[rev-vdW-DF2] Cu3 Ti2 V1 [P3m1, no. 156]: N(E) within ~0.2 eV of E_F = 0.886 states/eV per atom
[SCAN] HfZrW2P4 [Pmm2], -0.75% biaxial strain in the (010) plane (remark: doubtful): N(E) within ~0.2 eV of E_F = 0.116 states/eV per atom
[PBEsol] ordered LiTa0.5Nb0.5Se3 [P4/m, no. 83]: N(E) within ~0.2 eV of E_F = 0.261 states/eV per atom
[PBE] B2 nickel monoaluminide: N(E) within ~0.2 eV of E_F = 0.425 states/eV per atom, avg. Fermi velocity v_F = 7.260 10⁵ m/s, VRH shear modulus G = 71.82 GPa, Hill Young's modulus E_H = 187.3 GPa, single-crystal elastic constant C11 = 204.8 GPa, single-crystal elastic constant C12 = 136.5 GPa [experiment: shear modulus 71.5 GPa (polycrystal, 295 K), Young's modulus 206 GPa (B2), C11 199 GPa, C12 143.2 GPa (single crystal)]
[PBE] N2 Nb1 Zr1 [P4/mmm, no. 123], (001)-plane biaxial strain: +0.5%: N(E) within ~0.2 eV of E_F = 0.463 states/eV per atom, strain-induced change in total energy = 1.023 meV/atom, mean in-plane stress (negative in compression) = 2.981 GPa
[LDA] In3 O6 Ti1 [R3, no. 146]: N(E) within ~0.2 eV of E_F = 0.378 states/eV per atom, largest on-site spin moment = 0.000 μB
[PBE] Ge2 La1 Mn2 [I4/mmm, no. 139], +2.25% [001]/[100] shear strain: N(E) within ~0.2 eV of E_F = 0.667 states/eV per atom, near-E_F spin polarization = -31.81 %, largest on-site spin moment = 2.130 μB, strain-induced change in total energy = 2.231 meV/atom, shear stress component = 1.752 GPa [experiment: Ge2 La1 Mn2 (I4/mmm): ordered moment 3.13 μB (for Mn, roughly, the total of in-plane spiral and ferromagnetic components, at 28 K, by neutron diffraction, on a powder)]
[PBE] Bi1 Cu2 Sb1 [P-6m2, no. 187]: N(E) within ~0.2 eV of E_F = 0.423 states/eV per atom, avg. Fermi velocity v_F = 7.785 10⁵ m/s